In experiments on unstrained SiO2 (P42/mnm), the highest zone-centre phonon is 966.2 cm⁻¹ (Raman). At the DFT-PBEsol level, SiO2 (silicon(IV) oxide) (C2/c) (-4.5% uniaxial strain along [010], other dimensions held) (remark: without LO-TO splitting) shows a highest Γ-point phonon frequency of 1224 cm⁻¹.

According to DFT-PBE, TiAgCu2 (Fm-3m) (remark: without LO-TO splitting) has a highest Γ-point phonon frequency of 231 cm⁻¹.

At the MACE-MPA-0 (machine-learned potential) level, Si2GeSn (P-4m2) (remark: without LO-TO splitting) shows a highest Γ-point phonon frequency of 320 cm⁻¹.

As measured, unstrained CaF2 (fluorite, Fm-3m) has a highest zone-centre phonon of 320 cm⁻¹ (Raman spectroscopy). At the DFT (LDA) level, alpha-calcium difluoride (+1% biaxial strain in the (111) plane) (remark: without LO-TO splitting) shows a highest Γ-point phonon frequency of 336 cm⁻¹.

According to rigid-ion Morse (force field), Ba2SrTi3O9 (Pmm2) (remark: doubtful; without LO-TO splitting) has a highest Γ-point phonon frequency of 698 cm⁻¹.

As measured, ThO2 (Fm-3m) has a highest zone-centre phonon of 465.7 cm⁻¹ (Raman). According to DFT-r2SCAN, ThO2 (I41/amd) (remark: without LO-TO splitting) has a highest Γ-point phonon frequency of 500 cm⁻¹.

At the r²SCAN+D3(BJ) level, InTe (indium(II) telluride) (R3m) (on the lattice of InSe) (remark: without LO-TO splitting) shows a highest Γ-point phonon frequency of 240 cm⁻¹.

According to PBEsol+D3(BJ), Cd2SSe (P-6m2) (+2.4% biaxial strain in the (0001) plane) (remark: without LO-TO splitting) has a highest Γ-point phonon frequency of 215 cm⁻¹.

At the DFT-r2SCAN level, tetragonal thallium monoselenide (remark: without LO-TO splitting) shows a highest Γ-point phonon frequency of 194 cm⁻¹.

At the EAM (force field) level, AuCu I (+2% biaxial strain in the (001) plane, other dimensions held) (remark: doubtful: it relaxed to a cell whose proportions differ from the given one's by over 8%; without LO-TO splitting) shows a highest Γ-point phonon frequency of 180 cm⁻¹.

According to PET-OMat-S (machine-learned potential), layered alpha-lithium aluminium oxide (-0.5% biaxial strain in the (0001) plane) (remark: without LO-TO splitting) has a highest Γ-point phonon frequency of 704 cm⁻¹.

In experiments on CaSe (Fm-3m), the highest zone-centre phonon is 168 cm⁻¹ (single crystal, infrared reflection). At the DFT-PBE level, rock-salt CaSe (Fm-3m) (remark: without LO-TO splitting) shows a highest Γ-point phonon frequency of 169 cm⁻¹.

At the PET-OMAD-S+D3(BJ) (machine-learned potential) level, MoSTe (R3m) (+3% biaxial strain in the (0001) plane) (remark: without LO-TO splitting) shows a highest Γ-point phonon frequency of 399 cm⁻¹.

According to DFT-PBE, LuTaO4 (P-4m2) (at 10 GPa) (remark: without LO-TO splitting) has a highest Γ-point phonon frequency of 683 cm⁻¹.

At the DFT-PBE level, Li6ZnO4 (P42/nmc) (+1% biaxial strain in the (001) plane) (remark: without LO-TO splitting) shows a highest Γ-point phonon frequency of 664 cm⁻¹.

Measurements on unstrained BAs (zinc blende, F-43m) find a highest zone-centre phonon of 697.7 cm⁻¹ (single crystal, Raman spectroscopy). At the DFT (LDA) level, BAs (boron monoarsenide) (P63/mmc) (+0.5% biaxial strain in the (0001) plane) (remark: without LO-TO splitting) shows a highest Γ-point phonon frequency of 831 cm⁻¹.